Computed values

With PBE+D3(BJ), we obtain for Mg₂O₅Zn₃ [Imm2] a me* of 0.25 m₀.

Calculations on CrCs₂KO₃ [P2₁3] with PBE+U yield a magnetic moment of 0.43 Bohr magnetons per atom.

Calculations on As₈GaIn₇ [Pm] ((001)-plane biaxial strain: -0.75%) with LDA yield a strain energy per atom of 1.254 meV per atom and an avg. in-plane stress (+ = tension) of -0.970 GPa.

With LDA, we obtain for CoIrSi₂ [Pmn2₁] an E_f of -0.69 eV atom⁻¹.

Calculations on AsBrSn₂ [Amm2] with rVV10 (remark: doubtful) yield an electronic density of states near the Fermi level (within about 0.2 eV) of 0.131 states/eV per atom.

Calculations on TlPbBr3 [Pm-3m] with SevenNet-l3i5 (machine-learned potential) yield a polycrystalline shear modulus in the Voigt-Reuss-Hill approximation of 6.82 GPa, an E_Hill of 18.27 GPa, a stiffness matrix element C11 of 44.80 GPa, a stiffness matrix element C12 of 5.93 GPa, a stiffness matrix element C44 of 2.77 GPa and a Poisson's ratio (Hill) of 0.339.

With LDA, we obtain for BiO₆Pb₂Ta [Amm2] a mh* (harmonic average over directions) of 0.617 m₀.

With HSE06@PBE, we obtain for CaCd₂P₂ [P-3m1] ((0001)-plane biaxial strain: -2%) a calculated direct gap Eg,dir of 1.693 eV. In experiments on unstrained CaCd2P2 (P-3m1), the band gap is 1.58 eV (powder, photoluminescence).